Calculated properties

[LAK] Hf2Ti2C (P-3m1, #164): density of states within about 0.2 eV of the Fermi energy = 0.657 states/eV per atom
[HSE06 hybrid DFT] ZnGa3Si4 (Imm2, #44), lattice fixed to that of ZnGa3Al4: density of states within about 0.2 eV of the Fermi energy = 0.354 states/eV per atom
[DFT (PBEsol)] Pd2AgSb (Fm-3m, #225): density of states within about 0.2 eV of the Fermi energy = 0.421 states/eV per atom, Fermi velocity averaged over the Fermi surface = 7.183 10⁵ m/s, Voigt–Reuss–Hill shear modulus = 25.12 GPa, E_VRH = 71.27 GPa, elastic modulus C11 = 155.8 GPa, elastic modulus C12 = 141.4 GPa
[LAK] Ta2TiMo3 (P4/mmm, #123): density of states within about 0.2 eV of the Fermi energy = 1.210 states/eV per atom
[r2SCAN meta-GGA] RuAu (P4/nmm), on the lattice of NiAu: density of states within about 0.2 eV of the Fermi energy = 0.885 states/eV per atom, Fermi velocity averaged over the Fermi surface = 3.845 10⁵ m/s
[DFT (PBEsol)] Mg2V4CN (P-3m1, #164): density of states within about 0.2 eV of the Fermi energy = 0.583 states/eV per atom, Voigt–Reuss–Hill shear modulus = 97.10 GPa, E_VRH = 233.3 GPa, elastic modulus C11 = 298.4 GPa, elastic modulus C12 = 58.58 GPa, elastic modulus C13 = 58.45 GPa
[vdW-DF-cx] NbNi2Zn (P4/mmm, #123): density of states within about 0.2 eV of the Fermi energy = 0.574 states/eV per atom, Fermi velocity averaged over the Fermi surface = 4.169 10⁵ m/s
[BEEF-vdW] ZrPt2S2Te4 (P3m1), +0.75% biaxial strain in the (0001) plane: density of states within about 0.2 eV of the Fermi energy = 0.428 states/eV per atom, E_strain = 0.846 meV atom⁻¹, average of the two in-plane principal stresses (tension taken as positive) = 0.505 GPa
[WC] Ni2AuIn (P4/mmm) (remark: doubtful: the average over energy may be far from the value at the Fermi level itself, and can even change the other way): density of states within about 0.2 eV of the Fermi energy = 0.357 states/eV per atom
[DFT-LDA] MnGa (P213, #198): density of states within about 0.2 eV of the Fermi energy = 1.020 states/eV per atom, spin polarization P close to the Fermi level = -25.94 %, largest atomic spin magnetic moment = 2.509 μ_B
[HSE06+D3(BJ)] Nb2ZnCl6 (C2/m, #12): density of states within about 0.2 eV of the Fermi energy = 0.246 states/eV per atom, Voigt–Reuss–Hill shear modulus = 22.82 GPa, E_VRH = 57.76 GPa, Poisson's ratio ν_H in the Hill approximation = 0.265
[DFT (PBEsol)] LaMgAg (I4/mmm, #139): density of states within about 0.2 eV of the Fermi energy = 1.022 states/eV per atom, Voigt–Reuss–Hill shear modulus = 7.86 GPa, E_VRH = 22.37 GPa, elastic modulus C11 = 54.23 GPa, elastic modulus C12 = 47.24 GPa, elastic modulus C13 = 44.22 GPa
[HSE06 hybrid DFT] Ca2Pd4SiGeBi2 (Amm2, #38): density of states within about 0.2 eV of the Fermi energy = 0.366 states/eV per atom
[SOGGA] tetragonal YC2 (I4/mmm, #139), biaxial ε_∥ = -1%, (001) plane: density of states within about 0.2 eV of the Fermi energy = 0.248 states/eV per atom, Fermi velocity averaged over the Fermi surface = 9.536 10⁵ m/s, E_strain = 2.625 meV atom⁻¹, average of the two in-plane principal stresses (tension taken as positive) = -3.092 GPa
[HSE06 hybrid DFT] VFe3 (Pm-3m, #221), uniaxial strain ε = -0.5% along [111] (remark: doubtful): density of states within about 0.2 eV of the Fermi energy = 0.281 states/eV per atom, spin polarization P close to the Fermi level = -23.24 %, largest atomic spin magnetic moment = 2.691 μ_B
[PBEsol+D3(BJ)] La2AlSi2 (Immm), on the lattice of La2InSi2: density of states within about 0.2 eV of the Fermi energy = 0.775 states/eV per atom
[AM05] La2NiZn (Amm2, #38), (001) plane strained biaxially by +3%, remaining dimensions unchanged: density of states within about 0.2 eV of the Fermi energy = 1.056 states/eV per atom, Fermi velocity averaged over the Fermi surface = 2.293 10⁵ m/s, E_strain = 13.42 meV atom⁻¹, average of the two in-plane principal stresses (tension taken as positive) = 3.017 GPa
[DFT (PBEsol)] Sc2RhZn (P4/mmm): density of states within about 0.2 eV of the Fermi energy = 0.639 states/eV per atom, Voigt–Reuss–Hill shear modulus = 45.81 GPa, E_VRH = 120.7 GPa, elastic modulus C11 = 158.0 GPa, elastic modulus C12 = 90.27 GPa, elastic modulus C13 = 89.45 GPa
[SOGGA11] NbTiGe (I4/mmm, #139): density of states within about 0.2 eV of the Fermi energy = 0.704 states/eV per atom
[MS2] YRu2Ga2B (P4/mmm, #123): density of states within about 0.2 eV of the Fermi energy = 0.312 states/eV per atom
[LDA+SOC] Fe5Ni (P4/mmm, #123), uniaxial strain ε = +1.5% along [001] (remark: not the ground state): density of states within about 0.2 eV of the Fermi energy = 1.002 states/eV per atom, largest atomic spin magnetic moment = 2.344 μ_B, magnitude of the largest atomic orbital magnetic moment = 0.061 μ_B
[HSE06 hybrid DFT] Nb2Mo2CN2 (Imm2, #44): density of states within about 0.2 eV of the Fermi energy = 0.336 states/eV per atom
[HSE06 hybrid DFT] L12 FePt3 (Pm-3m) (remark: not the ground state): density of states within about 0.2 eV of the Fermi energy = 0.335 states/eV per atom, spin polarization P close to the Fermi level = -22.30 %, largest atomic spin magnetic moment = 3.852 μ_B [expt.: ordered moment 3.3 μB (for Fe, neutron diffraction)]
[DFT (PBEsol)] Ti4CN3 (Pmmm), on the lattice of Hf4CN3: density of states within about 0.2 eV of the Fermi energy = 0.507 states/eV per atom